Computed values

formula & symmetry & case & method & remark & result & experiment \\
\hline
CdHgZn2S4 & P3m1 & +1% biaxial strain in the (10-10) plane & SevenNet-l3i5+D3(BJ) (machine-learned potential) & - & V/N 23 Å³ per atom & - \\
FeB (iron monoboride) & No. 62 & biaxial ε$_∥$ = -1.5%, (001) plane & DFT-PBEsol & - & average DOS within approximately ±0.2 eV of the Fermi level 0.790 states/eV per atom; spin polarisation near the Fermi level -77.84 %; largest on-site spin moment 1.141 μ_B; ΔE vs. the undeformed cell 6.027 meV per atom; mean biaxial stress (tension positive) -8.313 GPa & unstrained FeB (Pnma): ordered moment 1.1 μB (for Fe, 4 K, magnetisation) \\
rock-salt sodium hydride & - & uniaxial strain ε = +2.4% along [001] & PBE+D3(BJ) & - & ΔE vs. the undeformed cell 1.068 meV per atom; applied uniaxial stress (σ > 0 for tension) 1.087 GPa & - \\
YSc$_4$InN$_6$ & No. 8 & shear strain of +3.6% between the [010] and [001] directions & PET-OMat-S (machine-learned potential) & - & ΔE vs. the undeformed cell 6.206 meV per atom; tangential stress 4.455 GPa & - \\
Ca$_5$OS$_4$ & No. 139 & - & PBE+D3 & - & calculated minimum vertical band gap 2.398 eV & - \\
Ni$_2$Cu$_3$ & No. 12 & uniaxial ε_[100] = -3%, ε$_⊥$ = 0 & DFT (r2SCAN) & doubtful: the average over energy may be far from the value at the Fermi level itself, and can even change the other way & average DOS within approximately ±0.2 eV of the Fermi level 0.711 states/eV per atom & - \\
InGaN2 & P3m1 & +1% biaxial strain in the (0001) plane & DFT-PBE & - & ΔE vs. the undeformed cell 2.254 meV per atom; mean biaxial stress (tension positive) 2.695 GPa & - \\
InTe (indium monotelluride) & No. 194 & - & hybrid DFT (HSE06) & - & calculated minimum vertical band gap 0.957 eV & InTe (P63/mmc): band gap 1.8 eV (film, 2 layers, scanning tunnelling spectroscopy) \\